Compound	Space group	Case	Functional	Remark	Result	lab value
Hf2ZrSiO8	P2	on the lattice of Hf2ZrTiO8	DFT-PBE	-	mean distance to the nearest neighbour 1.969 Å; mean distance from the Si site to its 6 nearest neighbours 1.893 Å	-
TiSiC2	P3m1, no. 156	-	DFT-HSE06	-	computed smallest direct gap 1.682 eV	-
germanium carbide (GeC)	P63/mmc, no. 194	-	rev-vdW-DF2	-	computed smallest direct gap 0.492 eV	-
MnS	P63/mmc	-	DFT-PBE	not the ground state	density 4.427 g/cm³; mean distance to the nearest neighbour 2.537 Å; lattice constant a 3.613 Å; lattice constant c 5.773 Å; mean distance from the S site to its 6 nearest neighbours 2.537 Å	MnS (alabandite, Fm-3m): density 4.055 g/cm³ (at STP)
antiferrodistortive strontium titanium trioxide	-	+3% axial strain in the [001] direction	DFT-PBEsol	-	electron effective mass 0.65 m_e	unstrained SrTiO3 (I4/mcm): electron mass 1.5 m_e (single crystal, quantum oscillations)
Rh2NiAgAl12	I4/mmm, no. 139	-	DFT (LDA)	-	density of states within about 0.4 eV of the Fermi level 0.362 states/eV per atom	-
ordered PtGe0.5Si0.5	P21/m, no. 11	-	DFT-PBEsol	-	lattice constant a 5.650 Å; lattice constant b 3.637 Å; lattice constant c 6.035 Å; density 13.14 g/cm³; mean distance to the nearest neighbour 2.439 Å; β of the conventional cell 90.30 °	-
IrNiSi4	R-3m, no. 166	at a pressure of 2 GPa	DFT-PBEsol	-	lattice constant a 3.903 Å; lattice constant c 19.15 Å; density 7.165 g/cm³; mean distance to the nearest neighbour 2.353 Å	-
HfZrO4	Pc	at 4 GPa	DFT-PBE	-	electron effective mass 1.44 m_e	-
Al2In2BiAs2Sb	Pmm2, no. 25	-	PET-OMAD-S (machine-learned potential)	-	lowest optical phonon at the zone centre (negative if imaginary) 42.29 cm⁻¹	-
cubic germanium(II) sulfide	Fm-3m, no. 225	-	DFT-PBEsol	-	bulk modulus 73 GPa	GeS (alpha-SnS type, Pnma): bulk modulus 40.7 GPa
cubic perovskite barium zirconium oxide	-	-	DFT (LDA)	-	volume 14.3 Å³/atom	volume 14.73 Å³/atom (diffraction)
RuCoSi4	R-3m, no. 166	-	MACE-MPA-0 (machine-learned potential)	-	lowest optical phonon at the zone centre (negative if imaginary) 85.91 cm⁻¹	-
CsTlCl3	Fm-3m	-	rSCAN	-	electron effective mass 0.31 m_e	-
LaOs3Si2	P6/mmm, no. 191	-	DFT-PBEsol	-	formation energy -0.42 eV/atom	-
In4Al2P3Sb3	Cm, no. 8	+2.4% axial strain in the [100] direction	DFT-PBE	-	energy relative to the unstrained cell 3.377 meV/atom; uniaxial stress, positive in tension 1.580 GPa	-
Pb2NbSnSe6	P4/mmm	-	DFT-PBE	-	density of states within about 0.2 eV of the Fermi level 0.303 states/eV per atom	-
In2Ga5P7	R3m, no. 160	+4.5% axial strain in the [1-100] direction	DFT-PBEsol	-	hole mass (harmonic mean over directions) 0.202 m_e; energy relative to the unstrained cell 15.15 meV/atom; uniaxial stress, positive in tension 5.047 GPa	-
BiSbSe3	-	sheet, +2.4% biaxial strain in its plane	DFT (LDA)	-	lowest optical phonon at the zone centre (negative if imaginary) 47.58 cm⁻¹	-
B2 ScPt	Pm-3m, no. 221	-	CHGNet 0.3.0 (machine-learned potential)	-	elastic constant C11 141.7 GPa; elastic constant C12 151.0 GPa; elastic constant C44 17.71 GPa	-
ordered In0.75Ga0.25P	Pmm2, no. 25	ε_biax = -1.5% in the (001) plane	HSE06@PBE	-	computed smallest direct gap 1.607 eV	In0.75Ga0.25P (P63mc): band gap 1.6 eV (nanostructure, 10 K, photoluminescence assigned to band-to-band emission)
ordered Hf0.25Zr0.75S2	P-42m, no. 111	at a pressure of 6 GPa	SevenNet-l3i5+D3(BJ) (machine-learned potential)	-	volume 19.4 Å³/atom	-
wurtzite aluminium nitride	P63mc, no. 186	-	HSE06@PBE	-	computed smallest direct gap 5.619 eV	band gap 6.2 eV (wurtzite, 300 K, direct)
Sr2HfNbO6	P4/mmm, no. 123	-	SevenNet-0 (machine-learned potential)	-	shear modulus (Hill average) 71.96 GPa; Young's modulus (Hill average) 187.9 GPa; elastic constant C11 303.5 GPa; elastic constant C12 85.73 GPa; elastic constant C13 91.12 GPa; elastic constant C33 305.0 GPa	-